Q: What does DFT (LDA) give for PbZrO2Se (P4mm) (-1% biaxial strain in the (100) plane)?
A: The hole effective mass (harmonic mean over directions) is 0.481 m₀, the total energy per atom referenced to zero strain is 2.012 meV per atom and the average of the two in-plane principal stresses (tension taken as positive) is -1.605 GPa.

Task: estimate the DFT-PBEsol result for Si3GeSn2 (Imm2, No. 44) (-1% uniaxial strain along [010]).
Answer: unit-cell edge length a 4.119 Å, b lattice parameter 4.093 Å, c-axis length 17.64 Å, density ρ 4.405 g/cm^3, average nearest-neighbor distance ⟨dNN⟩ 2.493 Å and shortest Si–X distance (X in the first shell) 2.415 Å

Q: What does DFT-HSE06 give for Sb3AsSe3 (R3m, No. 160) (+1.2% uniaxial strain along [1-100])?
A: The calculated E_gap is 1.32 eV.

In experiments on CdSe (P63mc), the formation enthalpy is -136 kJ/mol (hexagonal).
Q: What does DFT-PBE give for wurtzite cadmium selenide?
A: The E_f is -0.62 eV per atom.

Q: What does vdW-DF-cx give for scandium gallium nitride (Sc3GaN4) (C2/c, No. 15)?
A: The calculated E_gap is 0.67 eV.

Q: What does DFT-PBEsol give for Bi2AlGaO6 (R3)?
A: The E_f is -1.91 eV per atom.

Measurements on TiO2 (P42/mnm) at ambient pressure find a volume of 10.39 Å³/atom (diffraction).
Q: What does Buckingham (force field) give for TiO2 (titania) (P42/nmc, No. 137) (at 10 GPa)?
A: The volume is 9.1 Å³/atom.

Task: estimate the DFT-PBEsol result for hafnium tantalum carbide (Hf2TaC3) (P-3m1, No. 164).
Answer: E_f -0.95 eV per atom

Task: estimate the DFT-PBEsol result for gallium aluminum phosphide (GaAlP2) (P-4m2, No. 115).
Answer: density ρ 3.251 g/cm^3, average nearest-neighbor distance ⟨dNN⟩ 2.361 Å, unit-cell edge length a 3.857 Å, c-axis length 5.447 Å and ⟨d⟩ from the P site to its 4 NNs 2.361 Å

Task: estimate the DFT (LDA) result for Cu2SeTe (P-6m2, No. 187).
Answer: softest optical mode frequency at q = 0 (negative if unstable) 96.61 1/cm

Q: What does PBE0@PBE give for a 2D slab of MoTe2 (molybdenum ditelluride)?
A: The E_vac − E_CBM is 3.03 eV.

Task: estimate the PBE+D3 result for GeSiO4 (Pmn21, No. 31) (+1.5% shear strain between [001] and [100]).
Answer: hole effective mass (harmonic mean over directions) 1.331 m₀

Q: What does DFT-PBE give for zinc copper rhodium oxide (ZnCuRh4O8) (F-43m, No. 216) (-3.6% biaxial strain in the (111) plane, other dimensions held)?
A: The D(E) averaged from about 0.4 eV below to about 0.4 eV above EF is 0.389 states/eV per atom and the total energy per atom referenced to zero strain is 38.60 meV per atom.

Experiment gives unstrained CaI2 (hexagonal, P-3m1) a density of 4 g/cm³.
Q: What does DFT-PBEsol give for CaI2 (calcium iodide) (Pnnm, No. 58) (+1.6% uniaxial strain along [010])?
A: The unit-cell edge length a is 6.946 Å, the b lattice parameter is 7.603 Å, the c-axis length is 4.531 Å, the density ρ is 4.078 g/cm^3, the average nearest-neighbor distance ⟨dNN⟩ is 3.088 Å and the shortest I–X distance (X in the first shell) is 3.088 Å.

Task: estimate the rev-vdW-DF2 result for GeO (germanium(II) oxide) (Pbcm, No. 57).
Answer: calculated E_gap 2.23 eV

In the lab, MnSe (P63mc) shows a volume of 24.70 Å³/atom (diffraction).
Q: What does TPSS give for MnSe (manganese(II) selenide) (I-4m2, No. 119)?
A: The volume is 24.6 Å³/atom.

Q: What does PET-MAD-S 1.6 (machine-learned potential) give for ScRh6C2Se2 (Pm, No. 6) (+2% biaxial strain in the (010) plane)?
A: The volume is 14.7 Å³/atom.

Q: What does DFT (LDA) give for V5CN4 (R-3m, No. 166) (at 9 GPa)?
A: The D(E) averaged from about 0.2 eV below to about 0.2 eV above EF is 0.722 states/eV per atom.

Q: What does DFT-r2SCAN give for HTaO3 (R-3c, No. 167)?
A: The Γ-point frequency of the computational cell's topmost phonon branch is 1307 1/cm.

Q: What does DFT-PBE give for Mn3Pd2Ni2 intermetallic (R3m, No. 160) (remark: not the ground state; doubtful)?
A: The density ρ is 9.254 g/cm^3, the average nearest-neighbor distance ⟨dNN⟩ is 2.560 Å, the unit-cell edge length a is 2.642 Å, the c-axis length is 44.09 Å and the ⟨d⟩ from the Mn site to its 12 NNs is 2.587 Å.

Q: What does rev-vdW-DF2 give for Pt2GaBi intermetallic (Pmmn, No. 59)?
A: The volume is 20.5 Å³/atom.

Task: estimate the DFT-r2SCAN result for tantalum vanadium oxide (Ta3VO10) (Pm, No. 6) (-3% biaxial strain in the (001) plane).
Answer: volume 12.9 Å³/atom

Q: What does SevenNet-l3i5 (machine-learned potential) give for Ga3AlAsSb3 (P3m1, No. 156)?
A: The volume is 28.4 Å³/atom.

When Al0.5Ga1.5O3 (alloy, monoclinic beta, C2/m) is measured, the band gap is 5.15 eV (film, XPS energy loss onset).
Task: estimate the GW (G0W0 from PBEsol) result for gallium aluminum oxide (Ga3AlO6) (Cm, No. 8).
Answer: calculated E_gap 4.41 eV